{"formula": "In2NP", "sg": "P3m1", "xc": "GGA-PBE", "mean atomic volume [Å^3/atom]": 21.0}
{"formula": "titanium tantalum oxide TiTaO4", "sg": "P-4m2", "xc": "r²SCAN", "mean atomic volume [Å^3/atom]": 10.3}
{"formula": "TaSiC2", "sg": "P63mc", "xc": "GGA-PBEsol", "mean atomic volume [Å^3/atom]": 12.2}
{"formula": "LiAlPI", "sg": "P63mc", "case": "(0001) in-plane biaxial strain of -2%", "xc": "GGA-PBEsol", "mean atomic volume [Å^3/atom]": 24.9}
{"formula": "MgZn7O8", "sg": "R3m", "xc": "GGA-PBE", "mean atomic volume [Å^3/atom]": 12.4}
{"formula": "YHg", "sg": "Pm-3m", "case": "-1% biaxial strain in the (001) plane", "observed": "unstrained YHg (Pm-3m): volume = 24.96 Å³/atom (diffraction)", "xc": "GGA-PBEsol", "mean atomic volume [Å^3/atom]": 24.5}
{"formula": "NiAs-type nickel antimonide", "case": "input structure in space group P63/mmc", "observed": "volume = 17.22 Å³/atom (diffraction)", "xc": "DFT-LDA", "mean atomic volume [Å^3/atom]": 16.3}
{"formula": "HfWCGe", "sg": "R3m", "xc": "GGA-PBEsol", "mean atomic volume [Å^3/atom]": 14.3}
{"formula": "ordered Ge1.5Si1.5N4", "sg": "Pm", "xc": "PET-MAD-S 1.6+D3(BJ) (machine-learned potential)", "mean atomic volume [Å^3/atom]": 11.2}
{"formula": "hafnium zirconium titanium nitride HfZrTiN3", "sg": "P3m1", "xc": "GGA-PBE", "mean atomic volume [Å^3/atom]": 11.2}
{"formula": "CaHfO2F2", "sg": "R3m", "xc": "GGA-PBEsol", "mean atomic volume [Å^3/atom]": 12.1}
{"formula": "AlBN2", "sg": "P3m1", "case": "(0001) in-plane biaxial strain of -4.5%", "xc": "PET-OMAD-S (machine-learned potential)", "mean atomic volume [Å^3/atom]": 7.6}